Computed values

spinel MgRh2O4 by DFT (r2SCAN) => computed energy gap 1.58 eV
Ca8Mg in I4/mmm by anisotropic Eliashberg theory in r2SCAN => anisotropic Eliashberg Tc (r2SCAN, with any spin-orbit correction) 0.0 K
orthorhombic antimony trisulfide by r2SCAN+rVV10 => formation energy from the elements -0.29 eV atom⁻¹ [experimental value: formation enthalpy = -36 kcal/mol (298 K)]
MgSc2O4 in Cmce, (001) surface by DFT (r2SCAN) (remark: perhaps lowered by a distortion) => surface energy σ 0.90 J m⁻²
ordered AgAlSe0.5S1.5 in C2 by hybrid DFT (HSE06) => magnetization M 0.00 Bohr magnetons per atom
Y2O2(O2) in C2/m by r2SCANh => volume 12.8 Å³ per atom [experimental value: Y2O2(O2) (P21/c): volume = 17.16 Å³/atom (diffraction)]
Sr3Ni2O6 in I4/mmm by r2SCAN, with independent particles => film extinction coefficient at 365 nm 0.56, refractive index n of the film at 365 nm 1.75
B11 TiAg by DFT (r2SCAN) => formation energy from the elements -0.06 eV atom⁻¹ [experimental value: formation enthalpy = -3.199 kJ/mol (powder, direct synthesis calorimetry)]
SrY2O2 in I4/mmm by r2SCAN+rVV10 => smallest principal plasma frequency ħω_p 0.57 eV, ωp,mid/ωp,max (principal values) 1, solar absorptivity of a planar surface 56 %, luminous transmittance in daylight (10 nm film) 67 %, negative of the ratio of the real to the imaginary part of the permittivity at 1550 nm 0.84, reflectance (1550 nm) 59 %
orthorhombic perovskite strontium hafnate in Pnma by r2SCAN with the gap of HSE06, with independent particles => film extinction coefficient at 193 nm 0.23, refractive index n of the film at 193 nm 2.64
In6WO12 in R-3 by AMSET without the carriers' screening of phonons (r2SCAN's bands fitted to HSE06's, with spin-orbit coupling) => electron mobility at 900 K (AMSET) 14 cm² V⁻¹ s⁻¹, peak n-type thermoelectric power factor S²σ at 900 K from AMSET 2.0 μW/(cm K²), thermoelectric power from AMSET for 10¹⁹ electrons/cm³ at 900 K -261 μV/K, peak dimensionless figure of merit for electron carriers at 900 K with an assumed phonon thermal conductivity κph 0.16, AMSET-calculated n-type mobility at 900 K along the axis with the second-highest mobility 14 cm² V⁻¹ s⁻¹, Fröhlich scattering rate for electrons in the pristine material at 900 K 391.5 per ps
MgFe2PdO6 in R3 by DFT (r2SCAN) => Λ at κ_cum/κL = 0.5 (r2SCAN phonon BTE, 300 K) 56.3 nm, r2SCAN four-phonon scattering fraction for heat-carrying modes at 300 K 4.18 %
Hf3AlC2 MAX phase by DFT (r2SCAN) => mass density 10.65 g/cm^3, energy above the convex hull of competing phases -1 meV/atom, cohesive energy per atom 7.22 eV atom⁻¹, N(EF) 0.22 per eV per atom [experimental value: density = 10.65 g/cm³ (theoretical density from lattice parameters)]
AlTa2O6 in P42/mnm, gap: HSE06, wavelength: 589, thickness: 500 by an independent-particle absorption spectrum (r2SCAN, shifted to HSE06's gap) => computed offset of the absorption edge above Eg 0.07 eV, 589 nm refractive index 1.89, 589 nm birefringence 0.137
Ga4SbAs3 in P-43m by r2SCAN+rVV10 => volume 24.0 Å³ per atom
ZrCu5 in F-43m, (210) facet by DFT (r2SCAN) => surface energy σ 1.94 J m⁻²
La2Pd4GaGe3 in P4mm, spin-orbit: if heavy by phonons alone in r2SCAN, at 300 K => phonon-limited electrical resistivity at 300 K 66.11 μΩ-cm, r2SCAN electron mean free path at 300 K, including any spin-orbit correction 2.5 nm
BaH(OH) in Pnma by DFT (r2SCAN) => volume 14.0 Å³ per atom
Mn4Al3 in C2/m by DFT (r2SCAN) => maximum on-site magnetic moment 3.48 μ_B, saturation magnetic polarisation Js 0.00 T, magnitude of the spin polarisation of the Fermi-level density of states 0.00 %, min(E_non-FM) − EFM -87 meV per magnetic atom
vanadium oxydifluoride in Cc by r2SCAN+U => modulus of elasticity in shear 49 GPa, Young's modulus (Y) 99 GPa
Hf9Mo4B in P63/mmc by r2SCAN+rVV10 => transport spin polarization (negative if minority spins dominate) 0.00 %, vF (rms) 2.29 10⁵ m/s, ħω_p (minimum over directions) 1.71 eV, ρ × λ 31.6 10⁻¹⁶ Ω m², resistivity–mean free path product along the most favorable axis 21.6 10⁻¹⁶ Ω m², ρλ along the worst axis 41.1 10⁻¹⁶ Ω m²
Th3In2C in P4132 by DFT (r2SCAN) => modulus of elasticity in shear 27 GPa, Young's modulus (Y) 74 GPa
Nb8Os in I4/mmm, (321) facet by DFT (r2SCAN) => work function 3.69 eV
Ca3SnSe4 in P4/mmm by DFT (r2SCAN) => K0 52 GPa